DFT results

Formula, Symmetry, System, experiment, Functional, Remark, Volume per atom [Å³/atom]
Sr2HfSnO6, P4/mmm, -, -, PBEsol, -, 13.6
CuAl3, "R-3m, #166", +1% biaxial strain in the (11-20) plane, -, PET-OMat-S (machine-learned potential), -, 15.2
CuS, "P63mc, #186", -, "CuS (P63/mmc): volume 16.96 Å³/atom (295 K, diffraction)", PBE, -, 17.9
ordered GeS0.5Se0.5, "P21/m, #11", -0.75% uniaxial strain along [010], -, rev-vdW-DF2, -, 22.2
cubic KBH4, "F-43m, #216", -2% uniaxial strain along [110], unstrained KBH4 (P42/nmc): volume 12.01 Å³/atom (diffraction), WC, -, 11.5
Au, "Im-3m, #229", -, Au (Fm-3m): volume 16.96 Å³/atom (diffraction), vdW-DF-cx, -, 17.5
Ti3C2Ge MAX phase, -, -, -, AM05, -, 12.0
ordered W0.75Mo0.25S2, "P-6m2, #187", -1.5% biaxial strain in the (0001) plane, -, PBE+D3(BJ), -, 16.9
VMoGe2Si2, "F222, #22", -, -, PET-OMat-S (machine-learned potential), -, 14.2
Cd3MgSe3Te, "P3m1, #156", +0.5% uniaxial strain along [11-20], -, PET-MAD-S 1.6 (machine-learned potential), -, 29.9
PbSe, Cmcm, -, "PbSe (Fm-3m): volume 28.67 Å³/atom (298 K, diffraction)", GFN1-xTB (tight binding), doubtful: it relaxed to a cell whose proportions differ from the given one's by over 8%, 25.9
AuAg5Cl6, "R3, #146", -, -, PET-OMat-S (machine-learned potential), -, 27.2
Mn3FeNi12, "P4/mmm, #123", -, -, MEAM (force field), -, 11.3
NbCl2Br2, "Cm, #8", at 3 GPa, -, PBE+D3(BJ), -, 23.6
SrFe2ZrO6, "P4/mmm, #123", -, -, LDA, -, 9.9
Ge3C, "P2/m, #10", +1.2% biaxial strain in the (001) plane, -, SevenNet-l3i5 (machine-learned potential), -, 18.4
Ga4AlN5, Cm, -, -, GFN1-xTB (tight binding), -, 12.8
PtNi3PbSi, "P3m1, #156", -, -, TPSS, -, 14.2
Cd3STe2, "Cm, #8", -, -, optB88-vdW, -, 32.7
HgCd5Se2Te4, "P3m1, #156", -, -, PET-OMat-S (machine-learned potential), -, 34.3
Ga2AlP3, "I-4m2, #119", at 8 GPa, -, PET-OMat-S (machine-learned potential), -, 19.2
Sn3Ge5, P3m1, -, -, PBEsol, -, 27.1
MnFeCo2Ni4, "Pmm2, #25", -, -, PET-OMat-S (machine-learned potential), -, 11.1
face-centered tetragonal In, -, -, volume 25.49 Å³/atom (diffraction), PBE, -, 27.4
Cs2LiInCl6, P4/mmm, +2.4% uniaxial strain along [110], unstrained Cs2LiInCl6 (R-3m): volume 28.02 Å³/atom (diffraction), PBEsol, -, 28.3
Hg4ZnS2Se3, "Imm2, #44", -, -, PET-OMat-S+D3(BJ) (machine-learned potential), -, 26.5
HfNb4N5, "I4/mmm, #139", at 3 GPa, -, PBE, -, 10.9
W5GeSi2, Ima2, -, -, PET-MAD-S 1.6 (machine-learned potential), -, 14.5
ordered NiP0.5As0.5, "C2/m, #12", at 6 GPa, -, PBEsol, -, 12.6
HfWO4, P4/mmm, +1% biaxial strain in the (110) plane, -, PBE, -, 10.7
HfZrTi2O8, "C2/m, #12", -2.25% uniaxial strain along [001], -, PBE, -, 11.7
RuO4, P-43n, -, -, r2SCAN+D3(BJ), -, 14.5